compound & space group & case & theory & remark & result & experiment \\
\hline
InSbS & P2_1/m, no. 11 & - & DFT (r2SCAN) & - & lowest zone-center optical phonon frequency (negative if imaginary) 44.14 cm^-1; Tr(κ_L)/3 at 300 K 5.140 W/m-K; mean phonon thermal conductivity κ_ph at 300 K, excluding phonon-isotope scattering 5.170 W/m-K & - \\
AgAl4 & R-3m, no. 166 & +2% strain applied along the [11-20] axis & PET-OMAD-S (machine-learned potential) & - & lowest zone-center optical phonon frequency (negative if imaginary) 74.60 cm^-1 & - \\
Ca4La4IrRu & I4/mmm, no. 139 & -1% isotropic strain within the (001) plane & DFT (r2SCAN) & - & DOS near E_F (about ±0.2 eV) 0.834 states/eV per atom; elastic strain energy 2.148 meV atom⁻¹; average in-plane stress (tensile positive) -0.904 GPa & - \\
Pt5Pd3 & R-3m, no. 166 & - & DFT (LDA) & - & DOS near E_F (about ±0.2 eV) 1.888 states/eV per atom & - \\
Sr2CoZnO2Se2 & P3m1, no. 156 & -1% strain applied along the [11-20] axis & DFT (r2SCAN) & not the ground state & maximum local spin moment 2.336 μ_B; elastic strain energy 0.543 meV atom⁻¹; uniaxial stress (tension positive) -0.852 GPa & - \\
Sr2CuNi2 & Immm, no. 71 & - & DFT-PBEsol & - & V/N 20.1 Å3/atom & - \\
Ge3Si2 & R-3m & +4.5% biaxial strain in the (0001) plane & DFT (r2SCAN) & - & calculated band gap E_g 0.00 eV & Si0.4Ge0.6 (alloy, amorphous): optical gap 1.41 eV (film, hydrogenated alloy) \\
K2AgF3 & Immm, no. 71 & - & DFT (r2SCAN) & - & lowest zone-center optical phonon frequency (negative if imaginary) 73.08 cm^-1; average high-frequency dielectric constant 2.341; long-wavelength refractive index n_∞ averaged over polarisation directions 1.530 & - \\
Ti2PdAg & Fm-3m, no. 225 & at the lattice parameters of Sc2PdAg & BEEF-vdW & - & DOS near E_F (about ±0.2 eV) 1.304 states/eV per atom; mean carrier speed at the Fermi energy 2.449 10⁵ m/s; DOS spin polarization near E_F 33.91 %; maximum local spin moment 0.935 μ_B & - \\
ScPtP & P-6m2, no. 187 & - & r²SCAN+SOC & - & E_form -1.34 eV atom⁻¹ & - \\
Ga3InAs2Sb2 & Pmm2 & - & DFT (LDA) & - & calculated band gap E_g 0.00 eV & - \\
Ti6NbV2Zn3 & Cmmm, no. 65 & - & DFT-PBEsol & - & mean Nb–neighbor distance (8 nearest neighbors) 2.697 Å & - \\
SnF2 & C2/m & - & G0W0+BSE & - & binding energy of the lowest Q = 0 exciton 0.533 eV; lowest bright exciton energy 3.292 eV; n(589 nm) with excitonic effects 2.219 & - \\
Au2Ni3Sn2 & R-3m, no. 166 & - & MACE-MPA-0 (machine-learned potential) & - & V/N 16.3 Å3/atom & - \\
wurtz-stannite Ag2CdSiS4 & - & -1.2% isotropic strain within the (010) plane & v2-sregTM & - & calculated smallest direct gap 1.292 eV & unstrained Ag2CdSiS4 (Pmn21): band gap 2.56 eV (powder, diffuse reflectance) \\
ordered CsTaTe0.5S0.5Se2 & P1, no. 1 & - & r²SCAN0 & - & V/N 32.3 Å3/atom & - \\
BaYZn4 & Immm, no. 71 & - & HISS & doubtful: it relaxed to a cell whose proportions differ from the given one's by over 8% & lowest zone-center optical phonon frequency (negative if imaginary) -60.49 cm^-1 & - \\
Ce3CoSn & Pm-3m, no. 221 & - & PET-OMat-S (machine-learned potential) & without LO-TO splitting & highest phonon wavenumber at q = 0 (without LO–TO splitting) 176 cm^-1 & - \\
ordered Ga0.375Al0.625As & P3m1, no. 156 & - & M08-HX & - & calculated smallest direct gap 4.293 eV & - \\
Zr6CSb & R-3, no. 148 & at the lattice parameters of Ti6CSb & hybrid DFT (HSE06) & - & DOS near E_F (about ±0.2 eV) 0.600 states/eV per atom & - \\
WMo8 & I4/mmm & +1.2% biaxial strain in the (100) plane & EAM (force field) & - & lowest zone-center optical phonon frequency (negative if imaginary) 118.2 cm^-1 & - \\
YRh2GaBC & Fmm2, no. 42 & - & hybrid DFT (HSE06) & - & DOS near E_F (about ±0.4 eV) 0.227 states/eV per atom; highest Γ-point phonon frequency of the simulation cell 1086 cm^-1 & - \\
Mn2HfGeN4 & Cm, no. 8 & - & DFT (r2SCAN) & not the ground state & DOS near E_F (about ±0.2 eV) 0.111 states/eV per atom; DOS spin polarization near E_F 99.97 %; maximum local spin moment 4.080 μ_B & - \\
Zr2TiAg & P42/mmc & - & PET-MAD-S 1.6 (machine-learned potential) & - & V/N 19.7 Å3/atom & - \\
CuNiSn & P4_2/mmc, no. 131 & - & PET-OMat-S (machine-learned potential) & - & B_0 110 GPa & - \\
YScIn6 & P4/mmm, no. 123 & - & DFT-PBEsol & without LO-TO splitting & highest phonon wavenumber at q = 0 (without LO–TO splitting) 191 cm^-1 & - \\
Al4Si & I4/m, no. 87 & - & BLYP & - & calculated band gap E_g 0.00 eV & - \\
In4NSb3 & Amm2, no. 38 & - & DFT-PBEsol & - & V/N 28.8 Å3/atom & - \\
Sr2AlAu & Amm2, no. 38 & - & DFT-PBEsol & - & electron-phonon resistivity at 300 K 35.8 uOhm cm & - \\
Mo2GaC MAX phase & P63/mmc & - & DFT-PBEsol & - & E_form -0.20 eV atom⁻¹ & - \\
MgIrSb & F-43m, no. 216 & - & DFT (r2SCAN) & - & DOS near E_F (about ±0.2 eV) 0.566 states/eV per atom; mean carrier speed at the Fermi energy 7.253 10⁵ m/s & - \\
Rb2AuBr3Cl & Amm2, no. 38 & - & DFT-PBEsol & - & lowest zone-center optical phonon frequency (negative if imaginary) 52.55 cm^-1 & - \\